According to SCAN, monoclinic CdCsInTe3 (No. 15) has a formation energy of -0.74 eV/atom.
According to optB86b-vdW, orthorhombic AgCs2S4V (No. 70) has a volume of 30.1 Å³/atom. As measured, it has a volume of 30.87 Å³/atom (diffraction).
At the vdW-DF3-opt2 level, Yb2Ti2O7 (Fd-3m) shows a volume of 11.5 Å³/atom. When it is measured, the volume is 11.68 Å³/atom (diffraction).
At the r2SCAN+D3 level, tetragonal CsO2 shows a lattice constant a of 4.381 Å and a lattice constant c of 7.385 Å. Experimentally, it has a = 4.469, c = 7.324 Å (295 K, synchrotron X-ray powder diffraction).
At the r2SCAN+rVV10, corrected for spin-orbit coupling level, sillenite-type Bi12O20Si shows a formation energy of -1.38 eV/atom.
According to DFT (LDA), monoclinic BaNd2O10Ti3 (No. 11) (remark: it relaxed far from the starting structure) has a volume of 12.5 Å³/atom. As measured, it has a volume of 12.99 Å³/atom (diffraction).
According to r2SCAN0, orthorhombic CCsNS (No. 62) has a formation energy of -0.55 eV/atom. In the lab, it shows a formation enthalpy of -0.542 eV/atom (298 K, thiocyanate).
According to optB86b-vdW, fluorite-type LuH2 (Fm-3m) has a formation energy of -0.71 eV/atom. As measured, LuH2 (Fm-3m) has a formation enthalpy of -208 kJ/mol.
At the DFT (r2SCAN) level, Na2Ga2GeS6 (Fdd2) shows a calculated band gap of 3.21 eV. In experiments on Na2Ga2GeS6 (Fdd2), the band gap is 3.1 eV.
According to SCAN, RhSb3 (Im-3) has a formation energy of -0.47 eV/atom. Experiment gives it a formation enthalpy of -135.2 kJ/mol (powder, high-temperature direct synthesis calorimetry).
At the vdW-DF-cx level, rock-salt EuS shows a bulk modulus of 60 GPa. Experiment gives it a bulk modulus of 61 GPa (high-pressure compression).
According to MS2, cubic Fe2MnSi (No. 225) (remark: in its own antiferromagnetic order) has a net magnetic moment of 0.00 μB/atom. When it is measured, the saturation moment per atom is 0.44 μB (L2_1).
According to PBE0, cubic BaZrO3 (Pm-3m) (remark: of the electrons alone, at long wavelengths) has a refractive index of 2.05 and a birefringence of 0.000.
At the r2SCANh level, FeAl (Pm-3m) shows a spin moment of Fe of 2.68 μB. When FeAl (Pm-3m) is measured, the ordered moment is 0 μB (for Fe).
According to PBE0, zinc-blende CuCl (F-43m) has a formation energy of -0.66 eV/atom. In the lab, it shows a formation enthalpy of -137.2 kJ/mol.
According to LAK, vacancy-ordered layered perovskite Bi2Br9Cs3 has a volume of 39.5 Å³/atom. Experiment gives Bi2Br9Cs3 (P-3m1) a volume of 38.79 Å³/atom (diffraction).
At the PBE+U level, delafossite CrCuO2 shows an elastic constant C33 of 428 GPa, an elastic constant C44 of 31.0 GPa and an elastic constant C66 of 80.1 GPa. Experimentally, it has a C33 of 470 GPa (experimental value quoted from Aktas et al.).
At the BEEF-vdW level, calcium ferrite-type In2O4Sr shows a formation energy of -1.99 eV/atom.
According to RPBE, B33 ZrNi (Cmcm) has a lattice constant a of 3.323 Å, a lattice constant b of 10.074 Å and a lattice constant c of 4.108 Å. When it is measured, a = 3.268, c = 4.101 Å (on the paper's own axes).
At the MS2 level, tetragonal IrO2 (No. 136) shows a lattice constant a of 4.483 Å and a lattice constant c of 3.159 Å. Experimentally, it has a = 4.49, c = 3.14 Å (rutile).
At the rev-vdW-DF2 level, cubic Pt3Tm (No. 221) shows a volume of 16.8 Å³/atom. In experiments on it, the volume is 16.48 Å³/atom (diffraction).
At the r2SCAN+D3 level, CaC2-type BaO2 shows a formation energy of -2.14 eV/atom. As measured, it has a formation enthalpy of -634.2 kJ/mol (298 K, Kubaschewski thermochemical tables).
According to DFT (r2SCAN), orthorhombic B2Bi2O7Zn (No. 32) has an elastic constant C33 of 180 GPa, an elastic constant C44 of 58.8 GPa and an elastic constant C66 of 48.6 GPa.
At the r2SCANh level, face-centered cubic Rh shows a bulk modulus of 296 GPa. In experiments on it, the bulk modulus is 282 GPa (fcc).
At the r2SCAN, corrected for spin-orbit coupling level, tetragonal Heusler FeRh2Sn shows a formation energy of -0.38 eV/atom.
According to r2SCAN+rVV10, corrected for spin-orbit coupling, monoclinic Ba2ClCsS4Sn (No. 14) has a calculated band gap of 3.11 eV. As measured, Ba2ClCsS4Sn (α, monoclinic) has a band gap of 2.6 eV.
According to PBE0, H-phase AlNTi2 has an isotropic shear modulus of 136 GPa, an isotropic Young's modulus of 324 GPa, an isotropic Poisson's ratio of 0.196, an elastic constant C11 of 366 GPa, an elastic constant C12 of 78.6 GPa and an elastic constant C13 of 97.0 GPa. In the lab, it shows a shear modulus of 120 GPa (speed of sound), a Young's modulus of 285 GPa (polycrystal, resonant ultrasound spectroscopy) and a Poisson's ratio of 0.18 (MAX phase, hexagonal).
According to r2SCAN+rVV10, corrected for spin-orbit coupling, orthorhombic perovskite O3PbSr has a calculated band gap of 1.01 eV. As measured, it has a band gap of 1.76 eV (optical).
According to DFT (LDA), cubic O3Sc2 (No. 206) has an elastic constant C33 of 298 GPa, an elastic constant C44 of 94.5 GPa and an elastic constant C66 of 94.5 GPa.
At the PBE+D3 level, γ-AgI (remark: of the electrons alone, at long wavelengths) shows a refractive index of 2.30 and a birefringence of 0.000. Experimentally, it has a refractive index of 2.22 (sphalerite, at 589 nm). Experimentally, AgI (iodyrite, P63mc) has a size of the birefringence of 0.01 (single crystal, at 589 nm).
At the r2SCAN with independent particles and HSE06's gap, where absorption reaches 1 per μm level, monoclinic O11Pr2Te4 (No. 15) (on the r2SCAN structure) (remark: by direct transitions alone, 0.18 eV above the indirect gap; 4f levels left out) shows a calculated optical gap of 4.85 eV.
According to r2SCAN0, CaCl2-type Br2Ca has a lattice constant a of 6.587 Å, a lattice constant b of 6.931 Å and a lattice constant c of 4.338 Å. Experimentally, Br2Ca (Pnnm) has a = 6.584, b = 6.871, c = 4.342 Å (diffraction, on the paper's own axes).